DFT results

- Mg$_{2}$CaAs$_{2}$ (P$\bar{3}$m1): HSE06 calculated band gap 1.9 eV
- ε-Cu3Sn (Pmmn), +1.6% biaxial strain in the (001) plane, other dimensions held: r²SCAN-L calculated band gap 0.0 eV [experimental value: unstrained Cu3Sn (phase not stated): band gap 0 eV (a metal, no gap)]
- ZnKSb (P6$_{3}$/mmc): HSE06 calculated band gap 1.2 eV
- Hf$_{2}$Ge (I4/mcm), +3% shear strain between [001] and [110]: LDA calculated band gap 0.0 eV [experimental value: unstrained Hf2Ge (I4/mcm): band gap 0 eV (metallic, no gap)]
- Fe$_{4}$Y$_{2}$Si$_{3}$Ge (Amm2), +2.4% biaxial strain in the (001) plane, other dimensions held: r2SCAN calculated band gap 0.0 eV
- ordered Ta$_{3}$Te$_{1.5}$S$_{0.5}$ (Amm2): HISS+SOC calculated band gap 0.0 eV
- In3AlO6 (R-3): LDA calculated band gap 1.8 eV
- ZnAl$_{2}$GeN$_{4}$ (I$\bar{4}$): B1WC calculated band gap 4.0 eV